Simulation summary

DyYTi4Co4 (No. 65)
functional: PBEsol
mean distance from Dy to its 16 nearest neighbours: 3.142 Å

hexagonal La2O3 (P-3m1), +5.4% shear strain between [1-100] and [0001]
functional: PBEsol
remark: without LO-TO splitting
top optical phonon: 444 cm-1
observed: unstrained La2O3 (P-3m1): highest zone-centre phonon = 408 cm⁻¹ (single crystal, Raman spectroscopy)

InGa2AlSb4 (No. 12)
functional: vdW-DF-C09
energy of formation: 0.03 eV/atom

NaYSeTe (No. 24), -1.6% biaxial strain in the (001) plane
functional: HSE06
computed smallest direct gap: 3.351 eV